DFT results

Formula & Space group & System & measured & Method & Remark & Result \\
\hline
Ca2VO3 & Immm & -1.6% uniaxial strain along [010] & - & HSE06 & - & a 3.276 Å; cell parameter along the b axis 4.561 Å; cell parameter along the c axis 9.798 Å; calculated density 4.063 g/cm3; ⟨d$_{NN}$⟩ 2.253 Å; shortest O nearest-neighbour distance 2.225 Å \\
tetragonal Si$_7$C & I$\bar{4}$2m, tetragonal & pressurized to 10 GPa & - & r2SCAN & - & a 5.048 Å; cell parameter along the c axis 9.995 Å; calculated density 2.720 g/cm3; ⟨d$_{NN}$⟩ 2.044 Å; shortest Si nearest-neighbour distance 1.897 Å; distance from Si to its farthest first-shell neighbor 2.338 Å \\
Cu2HgSiSSe3 & Cm & - & - & r2SCAN & - & a 8.024 Å; cell parameter along the b axis 8.052 Å; cell parameter along the c axis 6.668 Å; calculated density 5.990 g/cm3; ⟨d$_{NN}$⟩ 2.301 Å; ∠(a, c) of the conventional cell 126.5 ° \\
orthorhombic Au$_3$Cu$_5$ & Cmmm, orthorhombic & -1.2% biaxial strain parallel to (001) & - & r2SCAN & - & a 7.385 Å; cell parameter along the b axis 7.629 Å; cell parameter along the c axis 3.898 Å; calculated density 13.74 g/cm3; ⟨d$_{NN}$⟩ 2.620 Å; shortest Cu nearest-neighbour distance 2.587 Å \\
monoclinic AuAg$_4$Sb & P2/m, monoclinic & - & - & r2SCAN & - & a 4.100 Å; cell parameter along the b axis 4.148 Å; cell parameter along the c axis 6.887 Å; calculated density 11.13 g/cm3; ⟨d$_{NN}$⟩ 2.903 Å; average distance between Sb and its 12 nearest neighbours 3.015 Å \\
tetragonal SrZn$_2$ & I4$_1$/amd, tetragonal & - & - & r2SCAN & - & a 4.492 Å; cell parameter along the c axis 15.05 Å; calculated density 4.775 g/cm3; ⟨d$_{NN}$⟩ 2.815 Å \\
tetragonal Ti$_4$Fe & I4/m, tetragonal & - & - & r2SCAN & - & a 7.148 Å; cell parameter along the c axis 2.999 Å; calculated density 5.360 g/cm3; ⟨d$_{NN}$⟩ 2.551 Å; shortest Ti nearest-neighbour distance 2.551 Å; distance from Ti to its farthest first-shell neighbor 2.999 Å \\
triclinic ScO$_2$ & P$\bar{1}$, triclinic & uniaxially strained by +1% along [001] & - & r2SCAN & - & a 3.472 Å; cell parameter along the b axis 5.232 Å; cell parameter along the c axis 6.136 Å; calculated density 3.879 g/cm3; ⟨d$_{NN}$⟩ 1.907 Å; shortest Sc nearest-neighbour distance 2.037 Å \\
ScSbNi2O6 & R3 & -0.5% biaxial strain in the (11-20) plane & unstrained ScSbNi2O6 (trigonal corundum-related Ni3TeO6 type, R3): a = 5.168, c = 14.012 Å (295 K, hexagonal setting, X-ray powder diffraction) & HSE06 & not the ground state & a 5.153 Å; cell parameter along the c axis 13.96 Å; calculated density 5.869 g/cm3; ⟨d$_{NN}$⟩ 1.999 Å; shortest Ni nearest-neighbour distance 2.032 Å; distance from Ni to its farthest first-shell neighbor 2.149 Å \\
In3Al2AsSb4 & R3m & - & - & PBEsol & - & a 4.449 Å; cell parameter along the c axis 54.37 Å; calculated density 5.133 g/cm3; ⟨d$_{NN}$⟩ 2.673 Å; shortest Al nearest-neighbour distance 2.457 Å; distance from Al to its farthest first-shell neighbor 2.703 Å \\
tetragonal Si$_5$CGe$_4$ & I$\bar{4}$m2, tetragonal & pressurized to 3 GPa & - & r2SCAN & - & a 3.710 Å; cell parameter along the c axis 26.43 Å; calculated density 4.043 g/cm3; ⟨d$_{NN}$⟩ 2.257 Å; shortest C nearest-neighbour distance 2.087 Å; distance from C to its farthest first-shell neighbor 2.087 Å \\
orthorhombic PtGe & - & -1.5% biaxial strain parallel to (100) & PtGe (Pnma): a = 5.719, b = 3.697, c = 6.084 Å (diffraction, on the paper's own axes) & r2SCAN & - & a 5.877 Å; cell parameter along the b axis 3.662 Å; cell parameter along the c axis 6.023 Å; calculated density 13.72 g/cm3; ⟨d$_{NN}$⟩ 2.488 Å; shortest Ge nearest-neighbour distance 2.488 Å \\
tetragonal MgZn$_2$O$_3$ & I$\bar{4}$m2, tetragonal & -0.75% biaxial strain parallel to (110) & - & r2SCAN & - & a 3.242 Å; cell parameter along the c axis 13.46 Å; calculated density 4.768 g/cm3; ⟨d$_{NN}$⟩ 1.967 Å; shortest Mg nearest-neighbour distance 1.959 Å; distance from Mg to its farthest first-shell neighbor 1.959 Å \\
barium lanthanum ruthenium oxide (Ba2LaRuO6) & R-3 & uniaxial [0001] strain of -1% & - & HSE06 & not the ground state & a 6.081 Å; cell parameter along the c axis 14.49 Å; calculated density 6.555 g/cm3; ⟨d$_{NN}$⟩ 2.152 Å; shortest La nearest-neighbour distance 2.352 Å; distance from La to its farthest first-shell neighbor 2.352 Å \\
monoclinic CdZn$_3$Se$_2$Te$_2$ & Cm, monoclinic & +3.6% biaxial strain parallel to (001) & - & HSE06 & - & a 16.36 Å; cell parameter along the b axis 4.413 Å; cell parameter along the c axis 7.281 Å; calculated density 5.264 g/cm3; ⟨d$_{NN}$⟩ 2.565 Å; shortest Cd nearest-neighbour distance 2.687 Å \\
tetragonal GeSi$_3$C$_4$ & P$\bar{4}$m2, tetragonal & uniaxially strained by -1.5% along [001] & - & r2SCAN & - & a 3.130 Å; cell parameter along the c axis 8.680 Å; calculated density 4.001 g/cm3; ⟨d$_{NN}$⟩ 1.895 Å; shortest Ge nearest-neighbour distance 1.952 Å; distance from Ge to its farthest first-shell neighbor 1.952 Å \\
trigonal Ga$_2$AlN$_2$P & P3m1, trigonal & +1% biaxial strain parallel to (11$\bar{2}$0) & - & r2SCAN & - & a 3.382 Å; cell parameter along the c axis 8.540 Å; calculated density 4.462 g/cm3; ⟨d$_{NN}$⟩ 2.024 Å; shortest Ga nearest-neighbour distance 1.965 Å; distance from Ga to its farthest first-shell neighbor 2.042 Å \\
AuCuAl & Ama2 & - & - & r2SCAN & - & a 4.494 Å; cell parameter along the b axis 4.626 Å; cell parameter along the c axis 8.281 Å; calculated density 11.09 g/cm3; ⟨d$_{NN}$⟩ 2.631 Å \\
cubic VCo & Pm$\bar{3}$m, cubic & - & - & r2SCAN & - & a 2.889 Å; calculated density 7.568 g/cm3; ⟨d$_{NN}$⟩ 2.502 Å \\
orthorhombic Ti$_2$NbAl$_5$ & Pmmm, orthorhombic & - & - & r2SCAN & - & a 3.881 Å; cell parameter along the b axis 4.032 Å; cell parameter along the c axis 8.146 Å; calculated density 4.215 g/cm3; ⟨d$_{NN}$⟩ 2.757 Å \\
tetragonal TiV$_2$Mn$_3$ & P4/mmm, tetragonal & - & - & r2SCAN & doubtful & a 2.969 Å; cell parameter along the c axis 9.023 Å; calculated density 6.568 g/cm3; ⟨d$_{NN}$⟩ 2.557 Å; average distance between Ti and its 14 nearest neighbours 2.785 Å \\
trigonal RbLiTiF$_6$ & P312, trigonal & - & - & r2SCAN & - & a 5.218 Å; cell parameter along the c axis 6.059 Å; calculated density 2.955 g/cm3; ⟨d$_{NN}$⟩ 1.994 Å \\
trigonal Al$_6$PAs$_2$Sb$_3$ & P3m1, trigonal & - & - & r2SCAN & - & a 4.155 Å; cell parameter along the c axis 20.59 Å; calculated density 3.818 g/cm3; ⟨d$_{NN}$⟩ 2.507 Å; shortest As nearest-neighbour distance 2.469 Å; distance from As to its farthest first-shell neighbor 2.521 Å \\
monoclinic Ca$_5$MgS$_6$ & C2/m, monoclinic & - & - & r2SCAN & - & a 6.885 Å; cell parameter along the b axis 11.93 Å; cell parameter along the c axis 6.882 Å; calculated density 2.600 g/cm3; ⟨d$_{NN}$⟩ 2.758 Å; ∠(a, c) of the conventional cell 109.5 ° \\